When the (111) surface of Cu3Au-type PtCu₃ (thickness t = 8.5 Å) is calculated with AM05 (remark: doubtful), the electronic density of states near the Fermi level (within about 0.2 eV) is 0.357 states/eV per atom.
We ran HSE06 hybrid DFT on the (100) surface of InSn₃ [No. 139] (thickness t = 7.0 Å) and found that its computed VBM–CBM gap is 0.0 eV.
We ran HSE12s on Y₅InAl₂ [No. 69] and found that its electronic density of states near the Fermi level (within about 0.4 eV) is 0.740 states/eV per atom.
When the (110) surface of La₃PdZn [No. 12] (thickness t = 10.4 Å) is calculated with r2SCAN meta-GGA, the mean nearest-neighbour (NN) spacing is 2.861 Å, the height difference between the highest and lowest nuclei in the film is 9.096 Å and the closest atom–atom distance is 2.469 Å.
We ran r2SCAN meta-GGA on the (100) surface of AlB₂As₃ [No. 119] (thickness t = 3.5 Å) and found that its VBM depth below vacuum is 4.8 eV.
When v_Na⁰ in NaAgIn₂Te₄ [No. 82] (32-atom host supercell, chemical potentials taken from the elemental phases) is calculated with HSE06 hybrid DFT (remark: doubtful: it includes the strain energy of another functional's geometry), the formation enthalpy is 2.8 eV.
When ScAgTe₂O₈ [No. 65] is calculated with mBEEF, the computed VBM–CBM gap is 0.0 eV.
When IrF3 [R-3c] is calculated with r2SCAN+rVV10 (remark: doubtful: it includes the strain energy of another functional's geometry), the formation energy per atom is -1.5 eV/atom. As measured, it has a formation enthalpy of -1013 kJ/mol for Ir2F6 (0 K).
We ran DFT (PBEsol) on Ta₄Pt [No. 87] and found that its elastic constant C33 is 308.0 GPa, its elastic constant C44 is 90.23 GPa, its νH is 0.340, its isotropic aggregate VP is 4.361 km/s, its vt (polycrystal) is 2.149 km/s and its θD^el is 279.1 K.
We ran HSE06 hybrid DFT on ScZn2 [P6/mmm] and found that its electronic density of states near the Fermi level (within about 0.4 eV) is 0.475 states/eV per atom.
When the (112̄0) surface of MgCd₃Se₃Te [No. 156] (thickness t = 8.7 Å) is calculated with r2SCAN meta-GGA, the E_surf is 0.3 J/m^2.
When P_Cu in spinel GeCu₂O₄ [No. 141] (1/8 substitution) is calculated with HSE06 hybrid DFT (remark: doubtful: it includes the strain energy of another functional's geometry), the substitutional energy is 2.7 eV.
We ran DFT (PBEsol) on CaY₂As₂ [No. 127] and found that its elastic constant C33 is 146.9 GPa, its elastic constant C44 is 45.75 GPa, its νH is 0.219, its isotropic aggregate VP is 5.139 km/s, its vt (polycrystal) is 3.081 km/s and its θD^el is 353.9 K.
When SnCd₃SSe₃ [No. 42] is calculated with PET-OMAD-S (machine-learned potential), the mean atomic volume is 23 Å^3/atom.
We ran DFT (PBEsol) on Al_Si in ordered Sn₀.₅Si₀.₅O₂ [No. 65] (1/4 substitution) and found that its substitutional energy is 0.8 eV.
We ran HISS on the (100) surface of YRh₂GaSi [No. 129] (thickness t = 8.1 Å) (remark: doubtful: it includes the strain energy of another functional's geometry) and found that its E_surf is 1.7 J/m^2.
When a (11-20) film of lead monotelluride (approx. thickness 11 Å, Ge instead of the outermost Pb) is calculated with HSE06 hybrid DFT, the computed lowest direct band-gap energy E_dir is 0.368 eV.
We ran r2SCAN meta-GGA on Zn_Au in BaAu₂Sn [No. 166] (1/16 substitution) and found that its unit-cell edge length a is 4.778 Å, its c-axis lattice parameter is 16.96 Å, its average distance from the impurity site to the 10 nearest atoms is 3.149 Å and its ΔV/V (per-atom volumes) is 0.002 %.
We ran r2SCAN meta-GGA on Ti_Rh⁰ in TiRhP [No. 157] (simulation box of 27 atoms) and found that its avg. 1NN radial relaxation around the defect (+ outward, − inward) is 0.042 Å and its max. displacement of host atoms is 0.164 Å.
When the (010) surface of PdNiSn4 [P21/c] (3.5 Å film) is calculated with r2SCAN meta-GGA, the computed VBM–CBM gap is 0.0 eV.
When the (110) surface of In2GeSTe2 [I4mm] (5.9 Å film) is calculated with r2SCAN meta-GGA (remark: doubtful), the electronic density of states near the Fermi level (within about 0.2 eV) is 0.354 states/eV per atom.
When CoAgCu [No. 12] is calculated with DFT (PBEsol), the incompressibility is 157 GPa.
We ran HSE06 hybrid DFT on Pd₃B [No. 182] (remark: doubtful: it includes the strain energy of another functional's geometry) and found that its formation energy per atom is -0.4 eV/atom.
When Ge_Ir⁰ (site 1 of 3) in La₂Ir₄ZnGe₃ [No. 115] (30-atom host supercell, chemical potentials taken from the elemental phases) is calculated with DFT (PBEsol), the formation enthalpy is 1.4 eV.